Relaxed structures from a DFT study of W on As's site in As2Se3 (P21/c)

They can include metastable forms and reference structures, such as a clean host or a free molecule. Learned potentials proposed many of the starting structures, and made any amorphous part.

A periodic cell (As23Se36W, charge +3), relaxed in r2SCAN+rVV10 with forces of up to 0.29 eV/Å left:
60
Lattice="0 9.9959 0 0.1042 0 12.0943 12.9675 0 0.0064" pbc="T T T"
As 3.752 6.75 0.143
As 12.468 6.826 0.128
As 8.129 6.849 0.156
Se 4.39 8.782 1.218
Se 0.126 8.851 1.218
Se 8.76 8.883 1.233
Se 10.522 2.134 1.373
Se 1.996 2.017 1.456
Se 6.336 2.07 1.587
Se 6.608 5.92 1.844
Se 10.868 5.969 1.768
Se 2.232 5.909 1.863
As 1.678 8.022 2.885
As 5.972 7.999 2.884
As 10.35 8.059 2.855
As 0.55 3.013 3.136
As 9.158 3.12 3.055
As 4.877 3.048 3.311
Se 4.283 0.874 4.186
Se 12.462 1.041 4.22
Se 9.03 1.01 4.33
Se 10.931 4.33 4.566
Se 4.619 6.926 4.605
Se 0.265 6.996 4.583
Se 8.919 7.088 4.595
Se 2.049 3.723 4.874
Se 6.52 3.728 4.969
W 10.916 2.316 5.64
As 2.7 1.63 5.861
As 7.181 1.651 5.939
As 6.032 8.132 6.201
As 1.693 8.162 6.188
As 10.365 8.225 6.223
Se 8.952 2.674 7.243
Se 2.331 6.119 7.256
Se 6.708 6.119 7.303
Se 10.969 6.161 7.27
Se 12.384 2.74 7.432
Se 4.086 2.863 7.473
Se 4.486 9.031 7.885
Se 0.185 9.058 7.884
Se 8.837 9.071 7.934
As 3.885 6.938 8.925
As 12.582 6.966 8.923
As 8.25 6.973 8.957
As 2.845 1.858 9.271
As 6.789 1.914 9.439
As 11.147 1.811 9.468
Se 10.75 4.074 10.218
Se 2.274 3.966 10.251
Se 6.451 4.156 10.285
Se 2.487 7.994 10.628
Se 6.806 8.014 10.635
Se 11.164 8.011 10.609
Se 4.758 1.161 10.794
Se 12.908 1.166 10.947
Se 8.505 1.216 11
As 0.675 3.23 11.935
As 9.156 3.383 11.899
As 5.035 3.285 12.074

A periodic cell (As23Se36W, charge +1, atomic moments summing to 1.6 μB), relaxed in r2SCAN+rVV10 with forces of up to 0.11 eV/Å left:
60
Lattice="0 9.9959 0 0.1042 0 12.0943 12.9675 0 0.0064" pbc="T T T"
As 12.377 6.834 0.14
As 3.696 6.784 0.186
As 8.076 6.817 0.203
Se 4.364 8.819 1.239
Se 0.026 8.871 1.23
Se 8.673 8.875 1.247
Se 10.635 2.162 1.27
Se 2.139 2.052 1.454
Se 6.289 2.041 1.558
Se 10.815 5.982 1.806
Se 2.17 5.947 1.896
Se 6.55 5.91 1.9
As 9.24 3.184 2.927
As 5.923 8.012 2.908
As 1.581 8.064 2.896
As 10.268 8.074 2.888
As 0.601 2.919 3.204
As 4.974 3.056 3.366
Se 4.297 0.908 4.232
Se 9.17 1.048 4.167
Se 12.713 0.906 4.253
Se 10.898 4.096 4.537
Se 0.195 7.027 4.613
Se 4.548 6.955 4.627
Se 8.848 7.082 4.616
Se 2.077 3.787 4.886
Se 6.7 3.654 4.98
As 7.36 1.518 5.813
W 11.053 2.11 5.75
As 2.738 1.732 5.916
As 1.588 8.247 6.213
As 5.972 8.158 6.219
As 10.275 8.239 6.246
Se 9.068 2.386 7.304
Se 6.57 6.119 7.315
Se 2.254 6.206 7.278
Se 10.92 6.164 7.256
Se 12.701 2.833 7.478
Se 4.175 2.98 7.472
Se 4.44 9.086 7.907
Se 13.032 9.08 7.933
Se 8.737 8.986 7.988
As 3.821 6.998 8.949
As 12.479 6.956 8.941
As 8.155 6.875 8.978
As 2.849 2.009 9.233
As 11.452 1.896 9.348
As 6.802 1.925 9.427
Se 10.804 4.079 10.151
Se 2.35 4.11 10.269
Se 6.481 4.16 10.283
Se 11.076 8.03 10.636
Se 2.432 8.036 10.67
Se 6.754 7.958 10.668
Se 4.662 1.226 10.807
Se 0.164 1.239 10.952
Se 8.494 1.21 10.956
As 9.233 3.347 11.832
As 0.804 3.296 11.979
As 5.007 3.301 12.088

A periodic cell (As23Se36W, charge -1), relaxed in r2SCAN+rVV10 with forces of up to 0.16 eV/Å left:
60
Lattice="0 9.9959 0 0.1042 0 12.0943 12.9675 0 0.0064" pbc="T T T"
As 3.841 6.696 0.213
As 8.178 6.764 0.209
As 12.48 6.773 0.222
Se 0.255 8.833 1.191
Se 4.498 8.777 1.196
Se 8.767 8.868 1.177
Se 6.203 2.07 1.441
Se 10.54 2.205 1.397
Se 1.892 2.132 1.474
Se 2.295 5.912 1.93
Se 6.687 5.931 1.954
Se 10.95 6.041 1.986
As 1.749 8.047 2.928
As 6.051 8.051 2.907
As 10.421 8.233 2.85
As 9.164 3.348 3.076
As 0.383 3.067 3.156
As 4.788 3.066 3.173
Se 12.596 0.805 4.11
Se 4.189 0.924 4.12
Se 8.821 1.11 4.168
Se 4.649 6.998 4.609
Se 0.268 7.146 4.646
Se 9.111 7.512 4.714
Se 1.926 3.759 4.856
Se 6.401 3.791 4.855
Se 10.64 3.786 4.9
W 10.93 1.363 5.639
As 7.089 1.727 5.832
As 2.659 1.708 5.855
As 6.07 8.195 6.232
As 1.773 8.243 6.271
As 10.377 9.085 6.296
Se 11.068 6.654 7.13
Se 2.419 6.13 7.213
Se 6.744 6.132 7.24
Se 12.393 2.499 7.331
Se 8.583 2.789 7.447
Se 4.092 2.879 7.451
Se 4.551 9.001 7.966
Se 8.607 9.192 8.021
Se 0.506 9.053 8.155
As 3.967 6.861 8.926
As 12.58 6.913 8.921
As 8.309 6.973 8.896
As 2.683 1.929 9.214
As 7.034 1.873 9.2
As 11.305 1.662 9.288
Se 10.749 3.918 10.031
Se 6.433 4.044 10.113
Se 2.14 4.078 10.157
Se 2.561 7.872 10.66
Se 6.833 7.864 10.665
Se 11.206 7.948 10.68
Se 4.271 1.159 10.882
Se 13.006 1.149 10.96
Se 8.504 1.2 10.969
As 9.239 3.324 11.837
As 4.933 3.241 11.869
As 0.609 3.271 11.888

A periodic cell (As23Se36W, charge -1, atomic moments summing to 1.7 μB), relaxed in r2SCAN+rVV10 with forces of up to 0.16 eV/Å left:
60
Lattice="0 9.9959 0 0.1042 0 12.0943 12.9675 0 0.0064" pbc="T T T"
As 3.821 6.714 0.238
As 8.225 6.776 0.22
As 12.472 6.759 0.229
Se 0.241 8.832 1.178
Se 4.494 8.797 1.199
Se 8.782 8.895 1.174
Se 6.202 2.069 1.433
Se 10.538 2.213 1.386
Se 1.866 2.127 1.482
Se 2.292 5.933 1.979
Se 6.722 5.957 1.967
Se 10.943 6.074 2.014
As 10.455 8.294 2.837
As 1.707 8.075 2.948
As 6.063 8.081 2.896
As 9.089 3.317 3.016
As 0.358 3.046 3.201
As 4.776 3.076 3.155
Se 4.189 0.932 4.1
Se 12.582 0.898 4.08
Se 8.771 1.092 4.107
Se 4.676 7.027 4.617
Se 0.223 7.148 4.66
Se 9.135 7.565 4.718
Se 1.94 3.769 4.88
Se 6.375 3.792 4.85
Se 10.521 3.853 4.868
W 10.819 1.496 5.747
As 2.646 1.699 5.842
As 7.064 1.698 5.776
As 6.091 8.216 6.235
As 1.71 8.267 6.285
As 10.367 8.985 6.327
Se 2.414 6.154 7.211
Se 6.817 6.164 7.234
Se 11.056 6.337 7.241
Se 12.518 2.418 7.331
Se 8.64 2.742 7.347
Se 4.086 2.868 7.45
Se 4.574 8.997 7.978
Se 0.368 9 8.134
Se 8.714 9.174 8.051
As 12.57 6.79 8.942
As 3.955 6.866 8.929
As 8.412 6.919 8.906
As 2.709 1.909 9.227
As 7.084 1.852 9.179
As 11.286 1.761 9.284
Se 10.736 4.008 10.025
Se 6.474 4.03 10.072
Se 2.144 4.059 10.164
Se 6.889 7.843 10.648
Se 2.552 7.88 10.664
Se 11.199 7.912 10.685
Se 4.322 1.151 10.878
Se 8.529 1.209 10.963
Se 12.96 1.172 10.951
As 4.964 3.249 11.843
As 9.236 3.351 11.829
As 0.603 3.28 11.889

A periodic cell (As23Se36W, charge -3), relaxed in r2SCAN+rVV10 with forces of up to 0.18 eV/Å left:
60
Lattice="0 9.9959 0 0.1042 0 12.0943 12.9675 0 0.0064" pbc="T T T"
As 3.823 6.61 0.321
As 8.217 6.736 0.298
As 12.462 6.822 0.309
Se 0.32 8.907 1.212
Se 8.659 8.905 1.225
Se 10.618 2.246 1.33
Se 4.499 8.709 1.255
Se 6.23 1.959 1.409
Se 1.829 2.152 1.59
Se 2.237 5.907 2.041
Se 6.735 5.885 2.061
Se 10.952 6.194 2.123
As 10.42 8.446 2.852
As 9.136 3.336 2.95
As 6.033 8.002 2.982
As 1.7 8.073 3.018
As 4.71 2.925 3.085
As 0.405 3.159 3.257
Se 4.172 0.803 4.084
Se 8.887 1.158 4.121
Se 12.454 1.066 4.168
Se 4.631 6.941 4.681
Se 0.187 7.199 4.732
Se 6.268 3.716 4.786
Se 9.228 7.79 4.82
Se 2.109 3.77 4.87
Se 10.387 4.007 4.901
As 6.999 1.636 5.657
As 2.623 1.659 5.856
W 10.792 1.696 5.95
As 6.083 8.126 6.29
As 1.722 8.232 6.37
As 10.397 9.321 6.421
Se 12.797 2.618 7.241
Se 8.519 2.765 7.22
Se 6.827 6.06 7.248
Se 2.367 6.082 7.279
Se 11.037 6.316 7.306
Se 4.081 2.723 7.48
Se 4.584 8.883 8.053
Se 8.57 9.129 8.075
Se 0.42 8.982 8.216
As 11.172 1.73 8.612
As 8.425 6.867 8.915
As 3.949 6.736 8.975
As 12.518 6.764 9.008
As 7.096 1.751 9.129
As 2.589 1.77 9.294
Se 10.634 3.962 9.778
Se 6.442 3.921 10.06
Se 2.234 3.973 10.194
Se 6.85 7.707 10.72
Se 2.578 7.769 10.724
Se 11.163 7.918 10.752
Se 4.29 1.021 10.894
Se 0.17 1.106 10.884
Se 8.611 1.14 10.864
As 9.315 3.306 11.67
As 4.949 3.118 11.822
As 0.565 3.148 11.854

A periodic cell (As23Se36W, charge -2, atomic moments summing to 0.9 μB), relaxed in r2SCAN+rVV10 with forces of up to 0.11 eV/Å left:
60
Lattice="0 9.9959 0 0.1042 0 12.0943 12.9675 0 0.0064" pbc="T T T"
As 12.472 6.766 0.248
As 3.841 6.653 0.267
As 8.2 6.728 0.254
Se 4.514 8.739 1.228
Se 0.273 8.831 1.197
Se 8.725 8.86 1.206
Se 6.186 2.007 1.438
Se 10.551 2.221 1.385
Se 1.834 2.152 1.474
Se 2.277 5.91 1.989
Se 6.719 5.905 2.022
Se 10.958 6.094 2.051
As 10.438 8.315 2.856
As 9.099 3.331 3.021
As 6.056 8.027 2.955
As 1.72 8.056 2.975
As 4.739 3.003 3.148
As 0.356 3.107 3.192
Se 4.139 0.867 4.101
Se 12.512 0.947 4.088
Se 8.806 1.11 4.111
Se 4.649 6.973 4.655
Se 0.221 7.174 4.694
Se 6.317 3.739 4.849
Se 9.191 7.628 4.774
Se 1.968 3.776 4.854
Se 10.46 3.907 4.891
W 10.841 1.524 5.767
As 2.587 1.679 5.825
As 7.076 1.658 5.764
As 6.099 8.146 6.278
As 1.74 8.244 6.329
As 10.414 9.19 6.31
Se 2.402 6.105 7.242
Se 12.552 2.479 7.327
Se 8.638 2.734 7.328
Se 6.787 6.073 7.256
Se 11.082 6.353 7.257
Se 4.061 2.785 7.452
Se 4.583 8.942 8.015
Se 8.611 9.137 8.046
Se 0.461 9.001 8.193
As 3.969 6.796 8.945
As 8.365 6.913 8.914
As 12.574 6.786 8.952
As 7.118 1.769 9.147
As 11.304 1.739 9.217
As 2.662 1.852 9.223
Se 10.711 3.979 9.996
Se 2.148 4.021 10.148
Se 6.468 3.953 10.066
Se 2.581 7.817 10.691
Se 6.842 7.769 10.701
Se 11.198 7.907 10.704
Se 4.278 1.097 10.878
Se 8.562 1.151 10.94
Se 12.933 1.165 10.957
As 4.966 3.181 11.829
As 9.23 3.304 11.808
As 0.579 3.279 11.871

A periodic cell (As23Se36W, atomic moments summing to 0.8 μB), relaxed in r2SCAN+rVV10 with forces of up to 0.19 eV/Å left:
60
Lattice="0 9.9959 0 0.1042 0 12.0943 12.9675 0 0.0064" pbc="T T T"
As 3.824 6.698 0.215
As 8.206 6.783 0.212
As 12.498 6.781 0.218
Se 0.257 8.849 1.181
Se 4.488 8.784 1.183
Se 8.797 8.892 1.172
Se 6.207 2.08 1.441
Se 10.519 2.211 1.395
Se 1.891 2.12 1.471
Se 2.294 5.917 1.949
Se 6.712 5.954 1.953
Se 10.963 6.046 1.981
As 10.461 8.25 2.819
As 1.75 8.059 2.922
As 6.045 8.072 2.89
As 9.14 3.345 3.07
As 0.388 3.046 3.158
As 4.799 3.088 3.172
Se 12.669 0.807 4.128
Se 4.207 0.941 4.112
Se 8.801 1.11 4.181
Se 4.655 7.009 4.601
Se 0.27 7.136 4.634
Se 9.107 7.5 4.681
Se 1.905 3.745 4.882
Se 6.411 3.804 4.859
Se 10.647 3.766 4.884
W 10.933 1.352 5.64
As 7.061 1.732 5.838
As 2.685 1.699 5.857
As 6.057 8.214 6.219
As 1.766 8.241 6.258
As 10.332 8.898 6.309
Se 11.061 6.567 7.146
Se 2.416 6.135 7.206
Se 6.78 6.166 7.233
Se 12.343 2.5 7.336
Se 8.582 2.769 7.444
Se 4.109 2.894 7.446
Se 4.549 8.997 7.963
Se 0.439 9.039 8.117
Se 8.688 9.178 8.052
As 3.956 6.862 8.927
As 8.334 6.943 8.922
As 12.589 6.901 8.935
As 2.708 1.937 9.212
As 7.019 1.881 9.209
As 11.242 1.69 9.343
Se 10.726 3.949 10.057
Se 6.428 4.053 10.106
Se 2.137 4.079 10.157
Se 2.55 7.877 10.656
Se 6.858 7.875 10.657
Se 11.21 7.951 10.676
Se 4.287 1.165 10.886
Se 12.99 1.161 10.939
Se 8.48 1.204 10.983
As 9.2 3.337 11.849
As 0.609 3.277 11.883
As 4.93 3.257 11.874

A periodic cell (As23Se36W, atomic moments summing to 2.5 μB), relaxed in r2SCAN+rVV10 with forces of up to 0.18 eV/Å left:
60
Lattice="0 9.9959 0 0.1042 0 12.0943 12.9675 0 0.0064" pbc="T T T"
As 3.816 6.711 0.217
As 8.216 6.783 0.228
As 12.492 6.752 0.218
Se 0.224 8.838 1.166
Se 4.496 8.798 1.178
Se 8.813 8.896 1.177
Se 6.208 2.084 1.439
Se 10.54 2.205 1.389
Se 1.893 2.102 1.485
Se 2.3 5.926 1.956
Se 6.72 5.945 1.965
Se 10.952 6.047 1.982
As 10.474 8.259 2.832
As 1.728 8.081 2.901
As 6.052 8.075 2.881
As 9.124 3.246 3.078
As 0.378 3.024 3.195
As 4.777 3.087 3.16
Se 4.201 0.943 4.106
Se 12.578 0.895 4.098
Se 8.755 1.034 4.153
Se 4.654 7.031 4.598
Se 0.263 7.135 4.616
Se 9.091 7.47 4.677
Se 1.942 3.762 4.881
Se 6.384 3.8 4.854
Se 10.595 3.87 4.866
W 10.827 1.557 5.766
As 2.658 1.7 5.849
As 7.024 1.71 5.8
As 6.049 8.228 6.219
As 1.728 8.261 6.243
As 10.389 8.716 6.352
Se 2.387 6.16 7.209
Se 6.76 6.175 7.232
Se 11.071 6.463 7.165
Se 12.526 2.492 7.37
Se 8.627 2.731 7.362
Se 4.093 2.886 7.451
Se 4.539 9.008 7.961
Se 0.339 9.055 8.07
Se 8.755 9.138 8.074
As 3.935 6.877 8.924
As 8.304 6.922 8.938
As 12.609 6.896 8.946
As 2.721 1.915 9.222
As 7.065 1.852 9.2
As 11.285 1.778 9.3
Se 6.474 4.035 10.078
Se 10.747 4.009 10.078
Se 2.155 4.057 10.173
Se 2.541 7.895 10.66
Se 6.861 7.88 10.673
Se 11.207 7.932 10.674
Se 4.342 1.165 10.87
Se 8.529 1.215 10.975
Se 12.957 1.176 10.957
As 0.626 3.272 11.902
As 4.96 3.259 11.855
As 9.21 3.358 11.85

A periodic cell (As23Se36W, charge +2, atomic moments summing to 0.8 μB), relaxed in r2SCAN+rVV10 with forces of up to 0.12 eV/Å left:
60
Lattice="0 9.9959 0 0.1042 0 12.0943 12.9675 0 0.0064" pbc="T T T"
As 12.461 6.82 0.129
As 3.742 6.75 0.15
As 8.127 6.848 0.163
Se 4.392 8.786 1.213
Se 0.124 8.856 1.208
Se 8.755 8.893 1.219
Se 10.548 2.161 1.38
Se 2.013 2.024 1.46
Se 6.294 2.077 1.552
Se 10.866 5.986 1.777
Se 2.223 5.907 1.865
Se 6.614 5.918 1.858
As 10.352 8.09 2.848
As 1.659 8.022 2.882
As 5.971 8.006 2.875
As 9.133 3.117 3.048
As 0.565 3.024 3.171
As 4.879 3.063 3.312
Se 12.465 1.054 4.14
Se 4.308 0.877 4.176
Se 9.001 1.001 4.31
Se 10.798 4.33 4.593
Se 4.618 6.94 4.604
Se 0.247 6.987 4.58
Se 8.908 7.165 4.596
Se 2.064 3.723 4.905
Se 6.535 3.736 4.967
W 10.831 2.287 5.635
As 2.745 1.64 5.875
As 7.156 1.642 5.929
As 1.664 8.168 6.187
As 6.019 8.161 6.2
As 10.382 8.248 6.237
Se 2.334 6.128 7.249
Se 8.904 2.622 7.303
Se 6.697 6.149 7.297
Se 10.953 6.16 7.267
Se 12.454 2.536 7.391
Se 4.146 2.882 7.472
Se 0.166 9.021 7.908
Se 4.473 9.047 7.889
Se 8.837 9.07 7.949
As 3.878 6.948 8.923
As 12.57 6.92 8.932
As 8.244 6.969 8.964
As 2.852 1.892 9.253
As 6.816 1.903 9.442
As 11.2 1.859 9.432
Se 2.277 4.01 10.225
Se 10.751 4.096 10.205
Se 6.466 4.151 10.257
Se 2.476 7.99 10.632
Se 6.803 8.014 10.641
Se 11.166 8.009 10.61
Se 4.662 1.194 10.834
Se 12.958 1.197 10.94
Se 8.496 1.242 11.012
As 0.713 3.252 11.935
As 9.169 3.396 11.902
As 4.999 3.311 12.049

A periodic cell (As23Se36W, charge +3), relaxed in r2SCAN+rVV10 with forces of up to 0.25 eV/Å left:
60
Lattice="0 9.9959 0 0.1042 0 12.0943 12.9675 0 0.0064" pbc="T T T"
As 9.036 3.05 0.059
As 8.115 6.746 0.142
As 3.778 6.802 0.144
As 12.505 6.833 0.165
Se 4.45 8.827 1.222
Se 8.754 8.783 1.182
Se 0.114 8.889 1.188
Se 1.902 2.042 1.384
Se 6.335 2.075 1.383
Se 10.527 1.993 1.564
Se 6.575 5.897 1.854
Se 10.964 5.936 1.855
Se 2.235 5.975 1.851
As 5.996 7.992 2.887
As 10.344 8.027 2.861
As 1.672 8.08 2.877
As 4.983 3.167 3.14
As 0.544 3.04 3.177
As 9.069 3.11 3.256
Se 8.455 0.878 4.046
Se 12.94 0.906 4.172
Se 4.634 0.976 4.292
Se 4.592 6.947 4.59
Se 0.28 7.023 4.581
Se 8.964 6.973 4.583
Se 2.225 3.792 4.778
Se 6.506 3.825 4.897
Se 10.704 3.77 4.885
As 6.783 1.525 5.645
As 11.231 1.583 5.722
As 2.807 1.786 5.903
As 6.022 8.124 6.192
As 1.692 8.218 6.193
As 10.372 8.171 6.189
Se 2.312 6.164 7.245
Se 6.7 6.112 7.287
Se 11.049 6.159 7.27
Se 12.43 2.818 7.574
Se 4.125 2.946 7.562
Se 8.906 2.854 7.78
Se 4.539 9.027 7.901
Se 8.805 9.039 7.873
Se 0.179 9.124 7.894
As 3.876 6.941 8.922
As 8.261 6.95 8.935
As 12.611 7.019 8.927
As 7.145 1.911 9.187
As 2.751 1.855 9.271
W 10.89 2.557 9.387
Se 2.064 3.974 10.212
Se 6.634 4.024 10.195
Se 9.082 1.131 10.629
Se 10.736 4.503 10.573
Se 2.499 8.019 10.623
Se 6.843 7.977 10.635
Se 11.16 7.986 10.639
Se 12.433 1.292 10.797
Se 4.398 1.168 10.899
As 0.561 3.226 11.939
As 5.004 3.282 11.859

A periodic cell (As23Se36W, charge +1), relaxed in r2SCAN+rVV10 with forces of up to 0.13 eV/Å left:
60
Lattice="0 9.9959 0 0.1042 0 12.0943 12.9675 0 0.0064" pbc="T T T"
As 3.781 6.787 0.146
As 8.121 6.774 0.134
As 12.509 6.797 0.159
Se 4.456 8.828 1.195
Se 8.785 8.823 1.161
Se 0.148 8.877 1.159
Se 6.269 1.964 1.485
Se 1.92 2.076 1.472
Se 10.605 1.936 1.563
Se 6.604 5.921 1.841
Se 10.973 5.949 1.86
Se 2.265 5.979 1.878
As 10.374 8.06 2.839
As 6.004 8.019 2.868
As 1.688 8.105 2.866
As 4.85 3.014 3.209
As 9.074 3.036 3.177
As 0.551 3.072 3.215
Se 8.496 0.88 4.119
Se 4.29 0.898 4.239
Se 12.902 0.921 4.164
Se 0.29 7.04 4.569
Se 4.598 6.986 4.571
Se 8.985 6.993 4.554
Se 2.155 3.812 4.885
Se 6.438 3.797 4.865
Se 10.614 3.77 4.887
As 11.197 1.614 5.751
As 7.04 1.697 5.869
As 2.743 1.754 5.937
As 10.416 8.133 6.177
As 1.69 8.234 6.198
As 6.007 8.19 6.175
Se 2.346 6.179 7.24
Se 6.683 6.16 7.248
Se 11.036 6.105 7.277
Se 4.167 2.949 7.543
Se 8.517 2.915 7.51
Se 12.55 2.643 7.553
Se 8.819 9.051 7.811
Se 0.175 9.06 7.924
Se 4.526 9.072 7.898
As 12.614 6.943 8.935
As 3.904 6.969 8.913
As 8.236 6.982 8.908
As 7.03 1.899 9.12
As 2.735 2.038 9.293
W 11.045 2.388 9.446
Se 6.638 3.965 10.261
Se 2.25 4.181 10.295
Se 9.196 1.07 10.404
Se 10.486 4.401 10.478
Se 2.505 8.018 10.619
Se 6.829 7.999 10.624
Se 11.202 7.977 10.634
Se 4.287 1.175 10.936
Se 12.61 1.435 10.92
As 5.024 3.218 11.948
As 0.728 3.397 11.987
As 9.229 2.893 12.055

A periodic cell (As23Se36W, charge +1, atomic moments summing to 1.7 μB), relaxed in r2SCAN+rVV10 with forces of up to 0.23 eV/Å left:
60
Lattice="0 9.9959 0 0.1042 0 12.0943 12.9675 0 0.0064" pbc="T T T"
As 3.78 6.77 0.145
As 8.127 6.772 0.141
As 12.49 6.801 0.156
Se 4.451 8.81 1.196
Se 8.78 8.821 1.174
Se 0.139 8.873 1.163
Se 6.264 1.969 1.486
Se 10.621 2.035 1.526
Se 1.914 2.088 1.472
Se 6.608 5.918 1.848
Se 2.256 5.959 1.871
Se 10.957 5.962 1.865
As 6.003 8.015 2.871
As 1.679 8.084 2.862
As 10.373 8.074 2.853
As 4.859 3.017 3.22
As 0.553 3.077 3.237
As 9.072 3.071 3.16
Se 8.496 0.904 4.09
Se 4.305 0.897 4.243
Se 12.906 0.926 4.152
Se 0.286 7.029 4.573
Se 4.596 6.986 4.576
Se 8.977 7.01 4.563
Se 2.172 3.81 4.883
Se 6.435 3.812 4.879
Se 10.625 3.792 4.861
As 11.198 1.639 5.734
As 2.766 1.749 5.941
As 7.076 1.717 5.862
As 1.688 8.226 6.196
As 6.008 8.192 6.179
As 10.406 8.152 6.186
Se 2.349 6.172 7.239
Se 11.026 6.115 7.279
Se 6.676 6.161 7.251
Se 12.559 2.57 7.54
Se 8.533 2.97 7.522
Se 4.182 2.945 7.564
Se 8.811 9.062 7.825
Se 0.173 9.045 7.924
Se 4.521 9.068 7.901
As 12.606 6.932 8.938
As 3.904 6.963 8.912
As 8.237 6.982 8.906
As 7.086 1.908 9.152
As 2.744 1.976 9.284
W 11.045 2.328 9.419
Se 6.624 3.961 10.275
Se 2.2 4.116 10.26
Se 10.483 4.416 10.42
Se 9.15 1.074 10.477
Se 2.503 8.001 10.621
Se 6.825 7.986 10.629
Se 11.196 7.99 10.629
Se 4.308 1.157 10.938
Se 12.703 1.397 10.921
As 9.228 2.991 12.022
As 4.997 3.203 11.961
As 0.67 3.372 11.992

A periodic cell (As23Se36W, charge -1), relaxed in r2SCAN+rVV10:
60
Lattice="0 9.9959 0 0.1042 0 12.0943 12.9675 0 0.0064" pbc="T T T"
As 3.847 6.738 0.185
As 8.233 6.763 0.164
As 12.762 6.515 0.262
Se 0.211 8.762 1.069
Se 9.004 8.812 1.129
Se 4.536 8.836 1.151
Se 1.846 1.959 1.284
Se 10.472 2.029 1.467
Se 6.148 2.101 1.503
Se 2.364 5.993 1.911
Se 6.718 5.978 1.894
Se 11.124 5.838 1.951
As 6.134 8.125 2.819
As 10.601 8.057 2.8
As 1.727 8.272 2.875
As 0.449 2.653 3.154
As 9.148 3.034 3.286
As 4.759 3.073 3.275
Se 0.264 0.514 4.155
Se 4.265 0.919 4.219
Se 8.468 0.909 4.218
Se 0.419 7.042 4.556
Se 4.782 7.122 4.596
Se 9.15 7.173 4.578
Se 1.957 3.716 4.826
Se 6.367 3.883 4.932
Se 10.671 3.616 5.027
As 2.615 1.698 5.876
As 7.003 1.792 5.921
As 10.686 8.255 6.145
As 1.814 8.211 6.195
As 6.123 8.4 6.198
As 11.313 1.589 6.292
Se 2.586 6.136 7.152
Se 11.038 6.168 7.235
Se 7.091 6.48 7.262
Se 4.04 2.951 7.507
Se 8.402 3.075 7.609
Se 12.409 2.881 7.854
Se 0.311 8.965 7.947
Se 4.589 9.121 7.936
Se 9.198 9.536 7.879
As 12.722 6.777 8.887
As 4.053 6.957 8.891
W 10.5 1.671 9.026
As 8.556 7.359 8.991
As 6.747 2.191 9.229
As 2.638 2.024 9.266
Se 10.473 3.967 10.17
Se 2.061 4.09 10.336
Se 6.287 4.253 10.319
Se 11.939 0.777 10.544
Se 2.585 7.925 10.591
Se 11.346 7.584 10.683
Se 6.953 8.059 10.677
Se 8.521 1.323 10.759
Se 4.297 1.227 10.881
As 0.463 3.107 11.833
As 4.77 3.284 12.021
As 9.14 3.338 12.049

A periodic cell (As23Se36W, charge -1, atomic moments summing to 1.7 μB), relaxed in r2SCAN+rVV10 with forces of up to 0.25 eV/Å left:
60
Lattice="0 9.9959 0 0.1042 0 12.0943 12.9675 0 0.0064" pbc="T T T"
As 12.681 6.584 0.226
As 3.879 6.735 0.176
As 8.272 6.801 0.18
Se 0.239 8.769 1.064
Se 9.013 8.86 1.144
Se 1.644 1.967 1.17
Se 4.541 8.839 1.154
Se 6.142 2.142 1.49
Se 10.44 2.082 1.476
Se 11.084 5.88 1.944
Se 2.386 5.963 1.884
Se 6.745 5.996 1.895
As 6.149 8.138 2.82
As 10.603 8.094 2.82
As 1.742 8.214 2.873
As 0.347 2.623 3.152
As 4.751 3.085 3.304
As 9.109 3.108 3.292
Se 0.257 0.485 4.128
Se 4.261 0.914 4.212
Se 8.444 0.969 4.202
Se 0.417 7.008 4.555
Se 4.806 7.128 4.602
Se 9.175 7.203 4.603
Se 1.94 3.7 4.739
Se 10.657 3.644 5.032
Se 6.334 3.873 4.99
As 2.534 1.663 5.813
As 7.008 1.775 5.954
As 1.811 8.19 6.193
As 10.744 8.266 6.164
As 6.147 8.401 6.206
As 11.191 1.599 6.324
Se 2.573 6.114 7.154
Se 11.073 6.156 7.242
Se 7.111 6.468 7.257
Se 3.933 2.903 7.51
Se 12.572 2.806 7.739
Se 8.424 3.056 7.669
Se 4.596 9.097 7.938
Se 9.245 9.492 7.884
Se 0.344 8.955 7.966
W 10.478 1.824 8.921
As 12.716 6.79 8.91
As 4.06 6.931 8.88
As 8.591 7.309 8.986
As 2.576 1.852 9.219
As 6.762 2.13 9.281
Se 1.844 3.939 10.149
Se 10.508 4.089 10.145
Se 6.279 4.212 10.327
Se 2.596 7.894 10.583
Se 12.186 1.048 10.694
Se 11.357 7.745 10.664
Se 6.995 8.062 10.661
Se 8.585 1.337 10.783
Se 4.262 1.199 10.887
As 0.192 3.057 11.722
As 4.732 3.265 12.005
As 9.152 3.389 12.004

A periodic cell (As23Se36W, charge -3, atomic moments summing to 1.7 μB), relaxed in r2SCAN+rVV10 with forces of up to 0.13 eV/Å left:
60
Lattice="0 9.9959 0 0.1042 0 12.0943 12.9675 0 0.0064" pbc="T T T"
As 7.982 6.762 0.14
As 3.673 6.669 0.178
As 12.344 6.684 0.181
Se 1.833 1.842 1.119
Se 0.041 8.771 1.125
Se 4.319 8.741 1.218
Se 8.646 8.831 1.185
Se 6.367 1.988 1.44
Se 10.616 2.049 1.448
Se 2.13 5.839 1.813
Se 6.492 5.842 1.947
Se 10.812 5.967 1.961
As 5.899 7.969 2.888
As 1.598 8.099 2.854
As 10.257 8.152 2.874
As 0.565 2.57 3.081
As 4.995 2.933 3.248
As 9.292 3.107 3.249
Se 0.408 0.472 4.123
Se 4.513 0.798 4.331
Se 8.746 0.962 4.259
Se 2.207 3.62 4.639
Se 0.249 6.968 4.567
Se 4.516 6.998 4.638
Se 8.95 7.374 4.766
Se 6.552 3.788 4.89
Se 10.811 3.86 4.914
As 2.728 1.629 5.82
As 7.278 1.734 5.985
As 1.69 8.114 6.183
As 5.919 8.228 6.233
As 11.447 1.858 6.275
As 10.636 8.55 6.253
Se 2.347 6.045 7.212
Se 10.893 6.352 7.227
Se 6.57 6.178 7.365
Se 4.12 2.919 7.466
Se 8.641 3.215 7.606
Se 12.841 3.087 7.666
Se 0.252 8.987 7.943
Se 4.398 9.012 7.948
Se 9.543 9.77 8.065
W 10.739 2.055 8.768
As 3.852 6.857 8.937
As 8.136 6.867 8.975
As 12.469 6.884 8.951
As 2.769 1.912 9.212
As 7.022 2.29 9.253
Se 2.12 3.981 10.229
Se 10.78 4.196 10.22
Se 6.511 4.318 10.394
Se 12.448 1.142 10.541
Se 2.409 7.895 10.624
Se 6.736 7.96 10.649
Se 8.863 1.411 10.666
Se 11.075 7.92 10.659
Se 4.468 1.163 10.816
As 0.392 3.043 11.723
As 4.955 3.172 12.03
As 9.375 3.423 11.987
